Calculations on Hf2Zr2VMoNi2 in I4mm with DFT (r2SCAN) yield a volume per atom of 17 Å3/atom.
With SCAN, we obtain for Al3Y2GaN6 in P-6m2 a me* of 0.22 m_e.
With HSE12s, we obtain for Au2SnSb in R-3m ((11-20) plane strained biaxially by -1.5%) a volume per atom of 23 Å3/atom.
With r2SCAN+rVV10, we obtain for Cs2NiF5 in P4/mmm (uniaxial [001] strain of -2.4%) a total magnetic moment per atom of 0.0 μ_B/atom.
With r2SCAN+D3(BJ), we obtain for ceria (CeO2) in Fm-3m (remark: without LO-TO splitting) an ω_max(Γ) of 440 cm-1. Experimentally, it has a highest zone-centre phonon of 465 cm⁻¹ (fluorite).
With DFT-PBEsol, we obtain for Ca2PtH4 in I4/mmm a volume per atom of 12 Å3/atom.
Calculations on ScNi2Si2 in Fmmm with PET-OMAD-S (machine-learned potential) yield a B0 of 147 GPa.
With hybrid DFT (HSE06), we obtain for ZnHg3SeTe3 in R3m a calculated Eg of 0.5 eV.
Calculations on GaAlN2 in P4/mmm (+1% biaxial strain in the (100) plane) with DFT (r2SCAN) yield a lattice parameter c of 4.181 angstrom, a ρ_calc of 5.755 g/cc, an average nearest-neighbor distance ⟨dNN⟩ of 2.075 angstrom, a shortest N–neighbor distance in the first coordination shell of 2.075 angstrom, a largest N–ligand distance in the first coordination shell of 2.091 angstrom and an out-of-plane strain ε⊥ for the (100) orientation of -0.326 %.
With optPBE-vdW, we obtain for CrFePt2Pd2Cu2 in C222 (remark: not the ground state) a volume per atom of 14 Å3/atom.
With DFT (r2SCAN), we obtain for Be4CdZn3Te8 in P3m1 a me* of 0.36 m_e.
With DFT (r2SCAN), we obtain for MoInO4 in Cmmm a formation enthalpy of -2.0 eV/atom.
Calculations on VW in Fd-3m with DFT (LDA) yield a volume per atom of 14 Å3/atom.
With PET-OMat-S (machine-learned potential), we obtain for HfZr5Al3N3 in Cm a lowest optical-branch frequency at the BZ center (negative for an imaginary mode) of 80.95 cm-1.
Calculations on TiSn2S3Se3 in R3 with MACE-MPA-0+D3(BJ) (machine-learned potential) yield a lowest optical-branch frequency at the BZ center (negative for an imaginary mode) of 58.52 cm-1.
With hybrid DFT (HSE06), we obtain for Ag2Ge in P-1 a volume per atom of 18 Å3/atom.